Calculated properties

dhcp La (P63/mmc)
functional: vdW-DF3-opt2
unit cell dimension a: 3.691 Å
c: 11.810 Å
experiment: a = 3.77, c = 12.16 Å (α hcp)

Heusler-type Mn$_{3}$Si
functional: OFR2
unit cell dimension a: 5.589 Å
experiment: a = 5.722 Å (cubic DO3 (ordered Fe3Al type), powder X-ray diffraction)